r2SCAN meta-GGA predicts that In8P3As4Sb in Pm has a mass per unit volume of 5.271 g/cm3, a mean nearest-neighbour distance of 2.601 Å, a length of lattice vector a of 7.453 Å, a cell length b of 4.309 Å, a lattice parameter c of 14.28 Å and a ∠(a, c) of the conventional cell of 100.1 °. r2SCAN meta-GGA predicts that TaNi2Ga in Fm-3m has a mass per unit volume of 11.77 g/cm3, a mean nearest-neighbour distance of 2.564 Å, a length of lattice vector a of 5.922 Å and an average of the 8 shortest interatomic distances from the Ta site of 2.564 Å. Experiment gives it a = 5.933 Å (diffraction).